First-principles data

At the r2SCAN+SOC level, a (111) film of ThTl3 (about 11 Å thick, with Y for the outermost Th) (remark: doubtful) shows a work function of 3.97 eV. At the DFT-r2SCAN level, I substituting for Se (next to 3 Bi) in a sheet of Bi3SbSe3Te3 (1 in 6) shows a work function of 4.36 eV. At the DFT-r2SCAN level, a (0001)-oriented slab of Ag (elemental silver) (about 7 Å thick, with In for the outermost Ag) shows a work function of 3.74 eV. Experimentally, the (001) surface of Cu (Fm-3m) has a work function of 4.59 eV (fcc, single crystal, (001) face). At the DFT-PBEsol level, the (001) fcc copper surface (7.1 Å film) shows a work function of 4.61 eV. According to DFT-r2SCAN, the (10-11) hexagonal NaIn2 surface in P6/mmm (8.3 Å film) has a work function of 3.33 eV. According to RPBE, the (110) orthorhombic TiGeSi surface in F222 (6.4 Å film) has a work function of 4.53 eV. According to optB88-vdW, the (10-10) surface of Ti2HfCN2 in P-3m1 (10.7 Å film) has a work function of 3.79 eV. At the DFT-PBEsol level, a Sb_{Se} center in a sheet of HfSeTe (25% Sb) (remark: doubtful) shows a work function of 5.24 eV. At the DFT-PBEsol level, the (001) orthorhombic Ta2NbSi6 surface in C222 (13.2 Å film) shows a work function of 4.27 eV. At the rSCAN level, a (110) film of TaC (about 8 Å thick) shows a work function of 4.27 eV. At the DFT-r2SCAN level, the (110) monoclinic Bi2Pd surface (8.2 Å film) shows a work function of 4.23 eV. At the DFT-r2SCAN level, the (11-20) hexagonal Ti2GaAs3 surface in P-6m2 (7.2 Å film) shows a work function of 4.87 eV. According to DFT (LDA), the (010) surface of InAl5 in C2/m (18.2 Å film) has a work function of 4.18 eV. According to DFT-PBE, a (110)-oriented slab of Ta (tantalum metal) (about 9 Å thick, with Ti for the outermost Ta) has a work function of 3.98 eV. At the DFT-r2SCAN level, a (001) film of NaHg (about 8 Å thick, with Pb for the outermost Hg) shows a work function of 3.38 eV. When VO2 (P21/c) is measured, the work function is 4.81 eV. According to DFT-r2SCAN, the (100) rutile vanadium(IV) oxide surface in P4_2/mnm (11.3 Å film) has a work function of 5.72 eV. According to DFT-PBE, the (001) orthorhombic Nb2MnSi6 surface in C222 (13.1 Å film) has a work function of 3.82 eV. At the DFT-PBE level, the (100) monoclinic CoPdSi2 surface in P2_1 (4.6 Å film) shows a work function of 4.73 eV. At the DFT-PBEsol level, the (100) monoclinic NbW2CN2 surface in C2 (6.1 Å film) shows a work function of 3.56 eV. At the r2SCAN+rVV10 level, the (010) monoclinic NiAgCu2 surface in P2_1/m (5.3 Å film) shows a work function of 4.35 eV. As measured, TaSe2 (P63/mmc) has a work function of 5.5 eV (film, 4 layers, in-situ ultraviolet photoemission). At the PBE+D3(BJ) level, a free-standing 2D crystal of hexagonal TaSe2 (tantalum(IV) selenide) in P6_3/mmc (2 layers) shows a work function of 5.40 eV. At the DFT-PBEsol level, the (100) B19 WIr surface (4.4 Å film) shows a work function of 5.02 eV. At the DFT-PBE level, a (001)-oriented slab of TiSi2 (titanium disilicide) (about 8 Å thick, with Zr for the outermost Ti) shows a work function of 3.50 eV. According to DFT-PBEsol, a (100) film of TaNb (about 10 Å thick ({100} on the underlying cubic axes), with Hf for the outermost Nb) has a work function of 3.69 eV. At the r2SCAN+rVV10 level, a free-standing 2D crystal of HfSiTe (hafnium silicon telluride) (under +0.5% of biaxial strain in its plane) (remark: doubtful) shows a work function of 4.75 eV. According to optB88-vdW, a (101) film of BaCu2As2 (about 8 Å thick (on the ordered crystal's own axes), with P for the outermost As) has a work function of 4.50 eV. At the DFT-PBEsol level, the (100) tetragonal LaAgCoGe2 surface in I-4m2 (6.3 Å film) shows a work function of 3.82 eV. At the optB88-vdW level, the (10-10) hexagonal Ta2ZrN3 surface in P-62m (13.7 Å film) shows a work function of 5.13 eV. According to r2SCAN+rVV10, a sheet of SnSTe in P3m1 (2 layers) has a work function of 5.05 eV. At the DFT (LDA) level, a (10-10)-oriented slab of MnSb (manganese monoantimonide) (about 10 Å thick, with Bi for the outermost Sb) shows a work function of 4.42 eV. According to DFT-r2SCAN, the (0001) trigonal TaGeSi surface in P3_212 (8.9 Å film) has a work function of 4.33 eV. According to DFT-PBEsol, a (11-20)-oriented slab of TaN (tantalum mononitride) (about 10 Å thick, with V for the outermost Ta) has a work function of 4.15 eV.